DFT results

compound	symmetry	case	method	remark	volume per atom [Å^3/atom]	observed
tetragonal CaFeO2	P4/mmm	-	CHGNet 0.3.0 (machine-learned potential)	-	12.9	volume 12.69 Å³/atom (diffraction)
WMoS3Se	P3m1	+1% biaxial strain in the (0001) plane	PBE+D3(BJ)	-	18.2	-
monoclinic Ga8P7Sb	Cm	+3% uniaxial deformation along [010]	GGA-PBE	-	22.2	-
TiO2	Pnma	+3% biaxial strain in the (001) plane	GGA-PBE	-	17.2	unstrained TiO2 (P42/mnm): volume 10.39 Å³/atom (diffraction)
tetragonal Bi2ScAlO6	P4/mmm	-	GGA-PBEsol	-	11.8	-
orthorhombic K2Ta2P3Cl3	Amm2	-	GGA-PBE	-	23.3	-
NbCu	R-3m	-	PET-OMat-S (machine-learned potential)	-	15.6	-
tetragonal GaBi	P4/mmm	-	GGA-PBEsol	-	24.9	-
vacancy-ordered double perovskite Rb2SnCl6	-	-3% uniaxial deformation along [110]	AM05	-	30.0	unstrained Rb2SnCl6 (Fm-3m): volume 28.94 Å³/atom (diffraction)
monoclinic CuGaW2O8	P2	-2% uniaxial deformation along [100]	PET-OMat-S (machine-learned potential)	-	11.2	-
TiCo	P-6m2	-	EAM (force field)	doubtful: it relaxed to a cell whose proportions differ from the given one's by over 8%	14.4	-
hcp Ag	-	-	EAM (force field)	-	17.1	volume 17.81 Å³/atom (diffraction)
trigonal InGa2N3	P3m1	-2.4% uniaxial deformation along [1-100]	GGA-PBEsol	-	12.6	-
In5As2Sb3	R3m	-	GGA-PBE	-	33.7	-
trigonal Cd2SeTe	P3m1	under biaxial strain of +1.6% in the (0001) plane	PBE+D3	-	32.7	-
monoclinic In3GaPAs3	Pm	under biaxial strain of +2.4% in the (100) plane	r²SCAN	-	26.9	-